monoclinic CdZn3O4 (Cm), (010) facet, 8.3 Å thick film | GGA-PBE | calculated band gap 1.03 eV [experiment: CdZn3O4 (alloy, P63mc): band gap 2.46 eV (film, near-band-edge luminescence)]
t-zirconia, point defect P_O, 6.25% P substitution | GGA-PBE | net spin moment of the cell 1 μB | largest spin moment on one atom 0.406 μB
ZrPt2Se2S4, isolated sheet | MS2 | mean electron effective mass 0.86 electron masses
hexagonal ZrWC2 (P-6m2) | GGA-PBEsol | formation energy -0.16 eV per atom
nickel monoaluminide (NiAl), slab model of the (110) surface, slab thickness of about 8 Å | revPBE | density of states within about 0.2 eV of the Fermi level 0.530 states/eV per atom
rhombohedral boron subphosphide (B6P) (R-3m), point defect C_P, 1 of 4 replaced | PW91 | calculated widest gap near the Fermi level 2.506 eV | calculated gap between filled and empty levels 0.000 eV [experiment: undoped B6P (R-3m): band gap 3.35 eV]
rhombohedral Ta2MoWO11 (R3m) | PBE+D3(BJ) | formation energy -2.42 eV per atom
rhombohedral HgCdSTe (R3m), (11-20) facet, 4.4 Å thick film | PET-OMat-S (machine-learned potential) | surface energy 0.11 J/m²
LaYO3 (P3m1), (11-20) surface, 9.5 Å film | GGA-PBE | electron affinity 1.34 eV
monoclinic In4Al4S3Se5 (Pm) | PBE+D3(BJ) | volume 25.8 Å³ per atom
chalcopyrite copper aluminum ditelluride, (110) facet, 10.8 Å thick film | PBEsol+D3 | ionization potential 5.03 eV
rhombohedral InAlN2 (R3m), (11-20) facet, 5.0 Å thick film | HSE06@PBE | calculated smallest direct gap 1.615 eV [experiment: Al0.5In0.5N (alloy, wurtzite, P63mc): optical gap 2.56 eV (film, sputtered on sapphire, degenerate n-type 10^20-10^21 cm-3, Burstein-Moss shifted)]